HSE predicts that thiogallate-type Al₂CdS₄ has a calculated band gap of 3.92 eV. Experimentally, it has an optical gap of 3.94 eV (assuming a direct transition, at 85 K, from optical transmittance and reflectance, on a single crystal).
r²SCAN predicts that tetragonal NbO₄Si (#141) has a calculated band gap of 0.91 eV.